DFT results

When YScAlN3 (P3m1) is calculated with PBEsol, the density is 4.997 g/cm³, the mean distance to the nearest neighbour is 2.209 Å, the lattice constant a is 3.179 Å, the lattice constant c is 7.701 Å and the mean distance from the Al site to its 6 nearest neighbours is 2.148 Å.
When BAlN<sub>2</sub> (P3m1, no. 156) is calculated with PBE, the density is 3.271 g/cm³, the mean distance to the nearest neighbour is 1.648 Å, the lattice constant a is 2.870 Å, the lattice constant c is 4.682 Å and the mean distance from the B site to its 4 nearest neighbours is 1.686 Å.
We ran PBEsol on PtCo2Si6 (Immm) and found that its density is 6.564 g/cm³, its mean distance to the nearest neighbour is 2.323 Å, its lattice constant a is 3.815 Å, its lattice constant b is 5.604 Å, its lattice constant c is 11.39 Å and its mean distance from the Pt site to its 8 nearest neighbours is 2.473 Å.
When Ca<sub>2</sub>SnS<sub>4</sub> (Ama2, no. 40) is calculated with PBE, the density is 3.099 g/cm³, the mean distance to the nearest neighbour is 2.532 Å, the lattice constant a is 9.796 Å, the lattice constant b is 10.20 Å, the lattice constant c is 7.016 Å and the mean distance from the Ca site to its first shell of neighbours is 2.915 Å. When Ca2SnS4 (orthorhombic, Pnma) is measured, the density is 2.9256 g/cm³ (calculated from X-ray cell).
We ran PBEsol on TiMoSi<sub>2</sub> (Pmm2, no. 25) and found that its density is 5.806 g/cm³, its mean distance to the nearest neighbour is 2.601 Å, its lattice constant a is 3.067 Å, its lattice constant b is 3.999 Å, its lattice constant c is 4.663 Å and its mean distance from the Mo site to its 12 nearest neighbours is 2.741 Å.
We ran PBE on Mg6Zn2AlN (P4/mmm) and found that its density is 2.436 g/cm³, its mean distance to the nearest neighbour is 2.455 Å, its lattice constant a is 4.845 Å, its lattice constant c is 9.226 Å and its mean distance from the Al site to its 6 nearest neighbours is 2.482 Å.
We ran PBE on Hf<sub>3</sub>SiO<sub>8</sub> (C2/m, no. 12) and found that its density is 8.254 g/cm³, its mean distance to the nearest neighbour is 1.935 Å and its β of the conventional cell is 90.31 °.
When RuCu<sub>3</sub> (P4/mmm, no. 123) is calculated with PBEsol, the density is 10.09 g/cm³, the mean distance to the nearest neighbour is 2.533 Å, the lattice constant a is 2.533 Å, the lattice constant c is 7.483 Å and the mean distance from the Ru site to its 12 nearest neighbours is 2.606 Å.
When NaMg (Pmmn, no. 59) is calculated with PBEsol, the density is 1.447 g/cm³, the mean distance to the nearest neighbour is 3.263 Å, the lattice constant a is 3.263 Å, the lattice constant b is 5.361 Å, the lattice constant c is 6.207 Å and the mean distance from the Mg site to its 12 nearest neighbours is 3.364 Å.
When AgInNCl (R3m, no. 160) is calculated with PBE+D3(BJ), the density is 6.510 g/cm³, the mean distance to the nearest neighbour is 2.439 Å, the lattice constant a is 3.516 Å, the lattice constant c is 19.45 Å and the mean distance from the Ag site to its 3 nearest neighbours is 2.662 Å.
When CuMgS<sub>2</sub> (P-4m2, no. 115) is calculated with PBE, the density is 3.070 g/cm³, the mean distance to the nearest neighbour is 2.340 Å, the lattice constant a is 3.827 Å, the lattice constant c is 5.613 Å and the mean distance from the Mg site to its 4 nearest neighbours is 2.445 Å.
We ran r2SCAN on HfZr<sub>2</sub>VN<sub>4</sub> (C2/m, no. 12) and found that its density is 8.559 g/cm³, its mean distance to the nearest neighbour is 2.212 Å, its lattice constant a is 10.46 Å, its lattice constant b is 3.206 Å, its lattice constant c is 5.498 Å and its β of the conventional cell is 100.2 °.
We ran LDA on AgAlO<sub>2</sub> (R-3m, no. 166) and found that its density is 6.881 g/cm³, its mean distance to the nearest neighbour is 2.059 Å, its lattice constant a is 2.831 Å, its lattice constant c is 17.40 Å and its mean distance from the Ag site to its 6 nearest neighbours is 2.525 Å. Measurements on AgAlO2 (R-3m) find a = 2.887, c = 18.316 Å (3-layer polytype, powder XRD).
We ran r2SCAN on CdZnTe<sub>2</sub> (Cm, no. 8) and found that its density is 5.651 g/cm³, its mean distance to the nearest neighbour is 2.700 Å, its lattice constant a is 16.57 Å, its lattice constant b is 4.458 Å, its lattice constant c is 7.767 Å and its β of the conventional cell is 117.5 °.
When VMnAlC (P3m1, no. 156) (P3m1 ordering, 33% unlike pairs) is calculated with PBE, the density is 5.191 g/cm³, the mean distance to the nearest neighbour is 2.150 Å, the lattice constant a is 2.899 Å and the lattice constant c is 25.46 Å.
We ran PBEsol on MnFeNi<sub>6</sub> (P4/mmm, no. 123) and found that its density is 8.964 g/cm³, its mean distance to the nearest neighbour is 2.461 Å, its lattice constant a is 3.500 Å, its lattice constant c is 7.002 Å and its mean distance from the Ni site to its 12 nearest neighbours is 2.475 Å.